Simulation summary

According to r2SCAN meta-GGA, hexagonal ZrRu$_{2}$ (P6$_{3}$/mmc) has a total magnetic moment per atom of 0.00 μB/atom.
At the r2SCAN+rVV10 level, orthorhombic Ag$_{2}$Ti$_{2}$VO$_{6}$(PO$_{4}$) (Pna2$_{1}$) shows a formation energy per atom of -2.40 eV per atom.
According to r2SCAN meta-GGA, the (01$\bar{1}$8) surface of rhombohedral Ti$_{2}$VMoC$_{4}$ (R$\bar{3}$m) has a vacuum work function of 3.95 eV.
At the HSE06 hybrid DFT level, orthorhombic Cs$_{2}$WO$_{2}$Cl$_{4}$ (Imm2) shows a calculated bandgap energy of 4.17 eV.
At the r2SCAN meta-GGA level, TaO(PO4) (Cc) shows a shear modulus of 56 GPa and an E of 136 GPa.
At the r2SCAN meta-GGA level, the (100) surface of PdSe2 (C2/c) shows a surface energy σ of 0.58 J m-2.
At the r2SCAN+U level, monoclinic Ag$_{4}$Ni$_{3}$O$_{8}$ (C2/m) shows a formation energy per atom of -0.49 eV per atom.
Measurements on Fe3Al (Fm-3m) find an ordered moment of 2.2 μB (for Fe, Fe_I site with eight Fe neighbours, ordered compound) and a saturation magnetisation of 1.4 T. According to r2SCAN meta-GGA, Fe3Al (I4/mmm) has a maximum on-site magnetic moment of 2.64 Bohr magnetons, a magnetization of 1.78 T, a magnitude of the spin polarization at the Fermi level of 34 % and a magnetic energy difference ΔE = E$_{other}$ − E$_{FM}$ (lowest-energy other order) of 150 meV per magnetic atom.
According to r2SCAN+rVV10, orthorhombic Ag$_{2}$GeTe$_{3}$ (Cmc2$_{1}$) (temperature: 300) has a largest principal value of the r2SCAN BTE lattice thermal conductivity tensor at 300 K of 0.50 W m⁻¹ K⁻¹, an average lattice thermal conductivity κ$_{L}$ at 300 K without isotope scattering (Boltzmann transport equation, r2SCAN) of 0.49 W m⁻¹ K⁻¹, a four-phonon scattering fraction for heat-carrying modes at 300 K from the Boltzmann transport equation with r2SCAN of 28.4 %, a Λ at κ$_{cum}$/κ$_{L}$ = 0.5 (r2SCAN phonon BTE, 300 K) of 7.6 nm, a lattice contribution to the thermal conductivity along a at 300 K (Boltzmann transport, r2SCAN functional) of 0.49 W m⁻¹ K⁻¹ and a r2SCAN lattice thermal conductivity κ$_{L}$ in the b direction at 300 K from the phonon Boltzmann equation of 0.47 W m⁻¹ K⁻¹.
According to HSE06, on the structure from r2SCAN+U, MnO2 (Pbcn) has an optical dielectric constant ε$_{∞}$ calculated with HSE06 of 8.52.
At the r2SCAN+U with independent particles and r2SCAN+U's gap level, monoclinic Ca$_{2}$FeOsO$_{6}$ (P2$_{1}$/c) (gap: own, wavelength: 589, thickness: 50) shows a variation of the optical absorption onset with polarisation of 0.04 eV, an abs. coeff. (589 nm) of 22.23 per μm, a maximum theoretical power conversion efficiency (PCE) of a solar absorber layer 50 nm thick of 21.9 % and an IPA optical dielectric constant of 7.31.
According to r2SCAN meta-GGA, Ca2OBr2 (Ibam) has a formation energy per atom of -2.65 eV per atom.
According to r2SCAN+U+rVV10, BeCo2O4 (P63mc) has a total magnetic moment per atom of 0.00 μB/atom.
According to r2SCAN meta-GGA, NdB2C (Pbam) has a formation energy per atom of -0.49 eV per atom.
At the r2SCAN, for the best-conducting or the mean polarisation level, rhombohedral Li$_{19}$Cu$_{2}$Zn$_{3}$Si$_{8}$ (R3m) (remark: above a zero of ε1 at 1.29 eV that is too damped to count) shows a lowest plasmon energy for the most conductive or the average polarisation of 14.40 eV.
According to MPB, on r2SCAN+rVV10 with the gap of HSE06, orthorhombic Be$_{2}$SiC$_{2}$ (Ibca) (remark: the shortest wavelength that was tried) has a shortest wavelength with anomalous dispersion in a waveguide of 837 nm.
According to r2SCAN+U, monoclinic TiWO$_{5}$ (Cm) (remark: without LO-TO splitting) has a highest Γ-point phonon frequency of 894 cm^-1.
At the phonons at Γ and the response to a field (r2SCAN) level, monoclinic Ag$_{2}$CdSnSe$_{4}$ (Pc) shows a static permittivity entered in the AMSET transport calculation of 11.2 and an effective PO phonon energy ħω_PO of 21 meV.
At the r2SCAN meta-GGA level, cubic Sc$_{4}$Ir$_{7}$Ge$_{6}$ (Im$\bar{3}$m) shows a formation energy per atom of -0.93 eV per atom.
At the r2SCAN meta-GGA level, the (110) surface of cubic Nb$_{12}$RhGe$_{3}$ (Fm$\bar{3}$) shows a surface energy σ of 2.25 J m-2.
At the G0W0@r2SCAN, with r2SCAN's spin-orbit correction level, rhombohedral BiCdO$_{3}$ (R3) (wavelength: 430, thickness: 400, diameter: 20, bias: 0.8, gap: G0W0, bands: semilocal) shows a calculated band gap energy E$_{g}$ of the photodiode material of 1.82 eV.
According to r2SCAN+rVV10, rhombohedral PbSnO$_{3}$ (R$\bar{3}$) has a B$_{0}$ of 48 GPa.
At the r2SCAN meta-GGA level, rhombohedral NiPtO$_{2}$ (R$\bar{3}$m) shows a ρ of 11.15 g/cm³, an energy relative to competing phases of -86 meV per atom, a cohesive energy (E$_{coh}$) of 4.93 eV per atom and a density of states at the Fermi level of 0.41 per eV per atom.
At the r2SCAN+rVV10 level, triclinic CuCdGe$_{3}$As$_{5}$ (P1) shows a ρ of 5.55 g/cm³, an energy relative to competing phases of 13 meV per atom and a cohesive energy (E$_{coh}$) of 3.37 eV per atom.
Measurements on Nb3Ge (Pm-3n) find a volume of 17.25 Å³/atom (diffraction). According to r2SCAN meta-GGA, tetragonal Nb$_{3}$Ge (P4$_{2}$/n) has a cell volume per atom of 17.5 Å³/atom.
At the isotropic Eliashberg theory in r2SCAN level, hexagonal Mg$_{4}$BeB$_{7}$ (P$\bar{6}$m2) (spin-orbit: if heavy) shows a superconducting critical temperature T$_{c}$ from the isotropic Eliashberg equations of 21.1 K.
According to r2SCAN meta-GGA, rhombohedral La$_{4}$MgAl$_{2}$SiO$_{12}$ (R$\bar{3}$) has a shear modulus of 90 GPa and an E of 232 GPa.
At the ensemble Monte Carlo (on r2SCAN's valleys corrected by HSE06) level, AgHgZnInSeS3 (P1) shows a mean electron velocity over the first 50 nm of travel (E = 100 kV/cm) of 3.28 10⁷ cm/s and an electron v$_{d}$ (100 kV/cm) of 1.03 10⁷ cm/s.
When ZnTiO3 (R-3) is measured, the formation enthalpy is -309.1 kcal/mol (298 K). According to HSE06 hybrid DFT, LiNbO3-type ZnTiO$_{3}$ has a formation energy per atom of -2.50 eV per atom.
At the DFT (PBEsol) level, the (100) surface of cubic LiCuSb (F$\bar{4}$3m) shows a surface energy σ of 1.01 J m-2.
According to r2SCAN meta-GGA, the (100) surface of half-Heusler TiCoSb (F-43m) (no spin) has a surface energy σ of 2.14 J m-2.
At the r2SCAN meta-GGA level, tetragonal ZrNb$_{2}$SnH$_{6}$ (I4/mmm) shows a cell volume per atom of 9.9 Å³/atom.